Computed values

In3Al3B2N8 (Cmm2)
functional: HSE06
calculated largest spacing between adjacent energy levels near the Fermi level: 2.356 eV
calculated E_LUMO − E_HOMO: 2.356 eV

HfSnPtS6 (No. 156), Ti_{Sn}, 1 in 4
functional: HSE06+D3
calculated largest spacing between adjacent energy levels near the Fermi level: 0.944 eV
calculated E_LUMO − E_HOMO: 0.944 eV

GeBi4Te7 (P-3m1)
functional: LDA
calculated largest spacing between adjacent energy levels near the Fermi level: 0.484 eV
calculated E_LUMO − E_HOMO: 0.484 eV
experiment: band gap = 0.17 eV (layered, alternating Bi2Te3 quintuple and GeBi2Te4 septuple layers, PbBi4Te7 type, single crystal, 23 K, ARPES)

Ba2ZrSnO6 (No. 123)
functional: GW (G0W0 from PBEsol)
calculated largest spacing between adjacent energy levels near the Fermi level: 5.088 eV
calculated E_LUMO − E_HOMO: 5.088 eV
experiment: BaZr0.5Sn0.5O3 (alloy, Pm-3m): band gap = 4.2 eV (UV-vis diffuse reflectance at room temperature)